DFT results

Crystal, Space group, Case, Method, Remark, Computed bandgap energy [eV], measured
LaFBr2, No. 194, "+1.5% uniaxial strain along [11-20], other dimensions held", DSH, -, 6.49, -
tetragonal scheelite lutetium niobate, -, "+1% biaxial strain in the (001) plane, other dimensions held", HSE06, -, 5.31, -
ScPtPd2, No. 123, -, HSE06, -, 0.00, -
LiFe2SiP, No. 107, -, PBEsol, -, 0.00, -
CaSnSeO6, P312, -, HSE06, -, 4.24, -
Li2Sr2BrCl5, P1, on the lattice of Li2Ca2BrCl5, r2SCAN+rVV10, -, 5.68, -
Zr5VN6, No. 164, -, HISS, not the ground state; doubtful, 0.00, -
PtMn, No. 221, on the lattice of NiMn, PBEsol+DMFT, -, 0.00, "unstrained PtMn (P4/mmm): band gap 0 eV (metallic, no gap)"
NaAgGa2Te4, No. 82, "-2.25% biaxial strain in the (001) plane, other dimensions held", HSE06, -, 1.79, -
NiAs-type magnesium telluride, -, -, HSE06, -, 1.47, MgTe (F-43m): band gap 3.6 eV
LiMgP, P63mc, -, PBEsol, -, 1.62, LiMgP (F-43m): band gap 2.43 eV (optical)
HfSi7, No. 225, -, rev-vdW-DF2, -, 0.00, -
RbBaF3, R3c, -, PBE0+SOC, -, 8.23, -
Mg2Cd3SeTe4, R3m, +0.8% biaxial strain in the (10-10) plane, BLYP, -, 0.55, -
Al3GaGeAs2Se, No. 8, -, HSE06, -, 1.82, -
Sc6Sn2SiTe3, C2/m, -, HSE06, -, 0.00, -
Mo5Pt3, No. 65, on the lattice of Nb5Pt3, HSE03, -, 0.00, -
Cs2Li4PSb, Pmm2, -, HISS+SOC, -, 1.44, -
CaCu2Sn2, C2/m, -1% uniaxial strain along [001], HSE06, -, 0.00, -
TaW5, No. 65, "-3.6% uniaxial strain along [001], other dimensions held", HSE06, -, 0.00, -
TiO2-II, Pbcn, -, PBEsol+DMFT, -, 4.07, "TiO2 (Pbcn): band gap 3.18 eV (powder, nanostructure, valence-loss EELS and UV-VIS diffuse reflectance)"
AlGaN2, No. 123, 3 + 3 superlattice, HSE06, -, 2.95, -
rhombohedral indium monoselenide, -, -, r2SCAN+rVV10, -, 0.79, "band gap 1.25 eV (γ, single crystal, 298 K, PL peak energy, exfoliated multilayer flake about 20 nm thick, photoluminescence)"
Y2AgHgGa4Al2, No. 21, -, HSE06, -, 0.00, -